First-principles data

Compound  Space group  Functional  Result  experiment
rhombohedral Re3AsS3  R-3, #148  r2SCAN meta-GGA  calculated least direct gap 1.08 eV  -
orthorhombic HfIBr2  Amm2, #38  HSEsol  calculated least direct gap 1.05 eV; density 5.38 g/cm³  -
cubic tricesium antimonide  -  HSE06 hybrid DFT  calculated least direct gap 1.76 eV  Cs3Sb (alloy, Fd-3m): band gap 1.6 eV (300 K)
orthorhombic ordered InI0.5Br0.5  Amm2, #38  HSEsol  calculated least direct gap 1.48 eV; density 5.41 g/cm³; energy above competing phases 13 meV/atom  -
triclinic PdPtBr4  P-1, #2  HSE06+D3  calculated least direct gap 1.80 eV; calculated band gap with spin-orbit coupling 1.37 eV; density 6.95 g/cm³; energy above competing phases 7 meV/atom  -
α-quartz germanium(IV) oxide  -  r²SCAN+U  calculated least direct gap 4.28 eV  band gap 6.6 eV (hexagonal, quartz type)
orthorhombic LiIn2SbO6  Pmn2_1, #31  HSE06 hybrid DFT  calculated least direct gap 3.62 eV  -
Tl2PdI2Br4  I4/mmm  HSE06 hybrid DFT  calculated least direct gap 1.11 eV  -
ZnGeN2  Pmc21  HSE06 hybrid DFT  calculated least direct gap 2.75 eV; density 6.08 g/cm³  ZnGeN2 (Pna21): band gap 3.3 eV (approximate value)
tetragonal Bi2ThO4Se  P4/mmm, #123  HSE06 hybrid DFT  calculated least direct gap 1.49 eV  -
Rb3AlO3  C2/m  r²SCAN+rVV10  calculated least direct gap 3.44 eV  -
orthorhombic AgNbI6  C222_1, #20  HSE06 hybrid DFT  calculated least direct gap 1.09 eV  -
MgZn2As2  P-3m1  HSE06 hybrid DFT  calculated least direct gap 1.60 eV  -
cubic Cs2KSb  F-43m, #216  HSE06 hybrid DFT  calculated least direct gap 1.81 eV  -
Cu2InGaSe4  I-4  HSE06 hybrid DFT  calculated least direct gap 1.12 eV  -
α-molybdic anhydride  Pnma, #62  r²SCAN+rVV10  calculated least direct gap 3.20 eV  MoO3 (orthorhombic alpha-MoO3, Pnma): smallest direct gap 3.2 eV (nanostructure, diffuse reflectance spectroscopy)
monoclinic K4PdSn4  C2/c, #15  HSE06 hybrid DFT  calculated least direct gap 0.98 eV  -
wurtzite boron monophosphide  -  HSE06 hybrid DFT  calculated least direct gap 3.62 eV; density 3.00 g/cm³; energy above competing phases 13 meV/atom  BP (F-43m): smallest direct gap 4.25 eV (film, photo- and electroreflectance), density 2.9 g/cm³
orthorhombic Zn3H2Cl4  Fdd2, #43  r2SCAN meta-GGA  calculated least direct gap 5.22 eV  -
O3-potassium chromium disulfide  -  r2SCAN meta-GGA  calculated least direct gap 1.95 eV  -
monoclinic LiSrAlAs2  P2/m, #10  HSE06 hybrid DFT  calculated least direct gap 1.17 eV  -
orthorhombic YBiS3  Pnma, #62  HSE06 hybrid DFT  calculated least direct gap 2.34 eV  -
tetragonal Na5InO4  P-4m2, #115  r2SCAN meta-GGA  calculated least direct gap 2.28 eV  -
CaIn2S4  R-3m  HSE06 hybrid DFT  calculated least direct gap 1.53 eV  CaIn2S4 (Fd-3m): band gap 1.98 eV
monoclinic K3AlO3  C2/m, #12  HSE06 hybrid DFT  calculated least direct gap 4.62 eV  -
orthorhombic RbMoF4  Cmc2_1, #36  HSE06 hybrid DFT  calculated least direct gap 4.23 eV  -
cubic CsAu2N  Fd-3m, #227  HSE06 hybrid DFT  calculated least direct gap 2.60 eV  -
orthorhombic BaGdCuSe3  Cmcm, #63  DFT (PBE)  calculated least direct gap 1.10 eV  -
orthorhombic CaTiN2  Pmmn, #59  r2SCAN meta-GGA  calculated least direct gap 1.09 eV  -
orthorhombic NaMnCrS4  Imma, #74  DFT (PBE)  calculated least direct gap 0.29 eV  -
hexagonal KTaN2  P6_3/mmc, #194  HSE06 hybrid DFT  calculated least direct gap 2.95 eV  KTaN2 (Pbca): band gap 2.5 eV (powder, diffuse reflectance)
TaOF3  R3m  HSE06 hybrid DFT  calculated least direct gap 6.73 eV  -